DFT results

According to MACE-MPA-0 (machine-learned potential), stannite-type Cu$_{2}$CdSnTe$_{4}$ (uniaxial ε_[001] = +1.6%, ε$_{⊥}$ = 0) (remark: without LO-TO splitting) has an ω$_{max}$(Γ) of 168 1/cm. As measured, unstrained Cu2CdSnTe4 (I-42m) has a highest zone-centre phonon of 196 cm⁻¹ (powder, Raman).
At the r2SCAN level, rhombohedral VB$_{3}$ [#166] (lattice fixed to that of WB$_{3}$) (remark: without LO-TO splitting) shows an ω$_{max}$(Γ) of 905 1/cm.
According to r2SCAN, SrAgO2 [P4/mmm] (+1.6% uniaxial strain along [001], other dimensions held) (remark: without LO-TO splitting) has an ω$_{max}$(Γ) of 561 1/cm.
At the MACE-MPA-0 (machine-learned potential) level, Hf3ScAg4 [I4mm] (remark: without LO-TO splitting) shows an ω$_{max}$(Γ) of 217 1/cm.
According to EAM (force field), tetragonal W$_{4}$Cu [#139] (remark: doubtful: it relaxed to a cell whose proportions differ from the given one's by over 8%; without LO-TO splitting) has an ω$_{max}$(Γ) of 214 1/cm.
At the HSE06 level, hexagonal CsBr [#194] (lattice fixed to that of CsI) (remark: without LO-TO splitting) shows an ω$_{max}$(Γ) of 66 1/cm. When unstrained CsBr (Pm-3m) is measured, the highest zone-centre phonon is 76.39 cm⁻¹ (measured phonon dispersion).
According to PET-OMat-S (machine-learned potential), hcp Co [#194] (-2% strain applied along the [1$\bar{1}$00] axis) (remark: without LO-TO splitting) has an ω$_{max}$(Γ) of 265 1/cm.
At the SevenNet-l3i5 (machine-learned potential) level, CaLaPdZn2 [Imm2] (+1.2% biaxial strain in the (100) plane) (remark: without LO-TO splitting) shows an ω$_{max}$(Γ) of 203 1/cm.
According to r2SCAN, cubic BaSi$_{2}$ (ε$_{biax}$ = -2% in the (111) plane) (remark: without LO-TO splitting) has an ω$_{max}$(Γ) of 382 1/cm. Experiment gives BaSi2 (orthorhombic, Pnma) a highest zone-centre phonon of 486 cm⁻¹ (film, Raman microscopy).
At the PET-MAD-S 1.6 (machine-learned potential) level, WAlS4 [C2/m] (remark: without LO-TO splitting) shows an ω$_{max}$(Γ) of 447 1/cm.
According to r2SCAN, rhombohedral Ti$_{2}$N [#166] (remark: without LO-TO splitting) has an ω$_{max}$(Γ) of 617 1/cm.
At the PBEsol level, orthorhombic La$_{4}$Se$_{3}$O$_{4}$ [#38] (remark: without LO-TO splitting) shows an ω$_{max}$(Γ) of 470 1/cm.
At the r2SCAN level, trigonal LiSrCuF$_{6}$ [#149] (uniaxial ε_[1$\bar{1}$00] = +2.25%, ε$_{⊥}$ = 0) (remark: without LO-TO splitting) shows an ω$_{max}$(Γ) of 510 1/cm.
At the rVV10 level, rhombohedral Ag$_{2}$ZrCl$_{6}$ [#148] ((0001) in-plane biaxial strain of +2%, no out-of-plane cell relaxation) (remark: without LO-TO splitting) shows an ω$_{max}$(Γ) of 307 1/cm.
At the r2SCAN level, tetragonal Ta$_{5}$Re [#123] (remark: without LO-TO splitting) shows an ω$_{max}$(Γ) of 190 1/cm.
According to r2SCAN, Au4Al2Sn3BiSb2 [I-42m] (on the lattice of Au4In2Sn3BiSb2) (remark: without LO-TO splitting) has an ω$_{max}$(Γ) of 189 1/cm.
At the MACE-MPA-0 (machine-learned potential) level, rhombohedral ordered AgCa$_{0.5}$Sr$_{0.5}$Cl$_{3}$ [#146] (remark: without LO-TO splitting) shows an ω$_{max}$(Γ) of 218 1/cm.
According to SevenNet-0 (machine-learned potential), tetragonal ScSnTe [#129] (ε$_{biax}$ = +0.5% in the (001) plane) (remark: without LO-TO splitting) has an ω$_{max}$(Γ) of 190 1/cm.
At the PBEsol level, tetragonal CaRu$_{2}$P$_{2}$ [#139] (remark: without LO-TO splitting) shows an ω$_{max}$(Γ) of 395 1/cm.
According to HSE06, hexagonal BaTiAs$_{2}$ [#194] (remark: without LO-TO splitting) has an ω$_{max}$(Γ) of 271 1/cm.
At the HSE06 level, cubic HfPdAgCd [#216] (remark: without LO-TO splitting) shows an ω$_{max}$(Γ) of 150 1/cm.
According to PBEsol, monoclinic MoGeO$_{2}$ [#12] (ε$_{biax}$ = -2% in the (010) plane) (remark: without LO-TO splitting) has an ω$_{max}$(Γ) of 612 1/cm.
According to PET-OMat-S (machine-learned potential), trigonal CdBeSSe [#156] (remark: without LO-TO splitting) has an ω$_{max}$(Γ) of 592 1/cm.
At the r2SCAN+D3(BJ) level, rhombohedral Sn$_{2}$SiSe$_{6}$ [#148] (remark: without LO-TO splitting) shows an ω$_{max}$(Γ) of 352 1/cm.